PbGeTe3 (P-31m) by optB86b-vdW -> density of states within about 0.4 eV of the Fermi level 0.522 states/eV per atom
GaAl<sub>2</sub>BSb<sub>4</sub> (Pmm2) by r2SCAN -> density 4.913 g/cm³, mean distance to the nearest neighbour 2.487 Å, lattice constant a 4.178 Å, lattice constant b 8.401 Å, lattice constant c 5.986 Å, mean distance from the Sb site to its first shell of neighbours 2.532 Å
L11 PtCu (R-3m), +4.5% biaxial strain in the (11-20) plane, other dimensions held by HSE06 (remark: without LO-TO splitting) -> top optical phonon 164 cm-1
CoNi5 (P4/mmm), -0.8% uniaxial strain along [110] by MACE-MPA-0 (machine-learned potential) -> energy relative to the unstrained cell 0.360 meV/atom, uniaxial stress, positive in tension -1.304 GPa
Sb<sub>3</sub>AlNAs<sub>3</sub> (Cm), on the lattice of In3AlNAs3 by MACE-MPA-0 (machine-learned potential) (remark: without LO-TO splitting) -> top optical phonon 656 cm-1
Al4SiC4 (P63mc), +2.25% uniaxial strain along [11-20] by HSE06 -> calculated band gap 1.71 eV; vs observed: unstrained Al4SiC4 (hexagonal, P63mc): band gap = 2.4 eV (single crystal, UV-Vis-NIR transmittance)
BeHgMg<sub>2</sub>S<sub>4</sub> (R3m) by r²SCAN-L -> mean electron mass 0.28 m_e
Nb<sub>5</sub>Mo (Cmmm), -1.2% uniaxial strain along [010] by HSE06 (remark: doubtful: differences from other cells or methods may come from unequal k-meshes, smearings or other settings; without LO-TO splitting) -> top optical phonon 246 cm-1
CdHf<sub>3</sub>N<sub>4</sub> (Pm-3m) by r2SCAN -> energy of formation -1.34 eV/atom
CuSn<sub>2</sub> (Fm-3m), on the lattice of IrSn2 by r2SCAN (remark: without LO-TO splitting) -> top optical phonon 137 cm-1
vanadia (P-1) by PBEsol+DMFT -> largest lasting moment of a d shell in the paramagnet 0.035 μB, largest instantaneous moment of a d shell 1.472 μB
Na<sub>3</sub>Li<sub>3</sub>H<sub>4</sub>At<sub>2</sub> (C222) by PET-MAD-S 1.6 (machine-learned potential) -> volume 17.9 Å³/atom
BaRu<sub>2</sub>Cd (R-3m) by PBEsol -> bulk modulus 78 GPa
HfRuSi (Pnma) by PET-OMAD-S (machine-learned potential) -> energy of formation -0.94 eV/atom
Ti (P6/mmm), -0.75% uniaxial strain along [0001] by PET-MAD-S 1.6 (machine-learned potential) -> volume 17.0 Å³/atom; vs observed: unstrained Ti (P63/mmc): volume = 17.64 Å³/atom (diffraction)
CuAl3As2Se2 (P-4m2) by PBEsol (remark: doubtful) -> mean electronic relative permittivity 8.994, mean lattice thermal conductivity at 300 K 10.84 W/(m K), lattice thermal conductivity across the c axis at 300 K 12.93 W/(m K), lattice thermal conductivity along the c axis at 300 K 6.657 W/(m K), mean lattice thermal conductivity at 300 K with a single isotope of each element 11.01 W/(m K), long-wavelength refractive index (mean over directions) 2.999
SnSi3O8 (P3) by r2SCAN (remark: doubtful: the cell and its end members may not have kept one structure) -> energy of mixing from SiO2 and SnO2 in the P6322 structure 8.535 meV/atom
Bi<sub>2</sub>InSbSe<sub>6</sub> (Pm) by HSE06 -> mean distance from Sb to its 6 nearest neighbours 2.876 Å, mean distance from In to its 6 nearest neighbours 2.797 Å
PdNb2Se6 (C2/m) by r²SCAN+rVV10 -> lowest optical phonon at the zone centre (negative if imaginary) 63.17 cm⁻¹
SrRhSi (P4/nmm), on the lattice of SrCoSi by PET-OMat-S (machine-learned potential) -> lowest optical phonon at the zone centre (negative if imaginary) 87.05 cm⁻¹
HfTiNS (R3m) by r²SCAN+rVV10 -> energy of formation -1.78 eV/atom
Co<sub>7</sub>Cu (Fm-3m) by HSE06 -> volume 11.9 Å³/atom
HgZn<sub>3</sub>Te<sub>4</sub> (Amm2) by HSE06 -> calculated smallest direct gap 1.364 eV
Ta2ZrMoP4 (Pmm2) by MACE-MPA-0 (machine-learned potential) -> lowest optical phonon at the zone centre (negative if imaginary) 76.45 cm⁻¹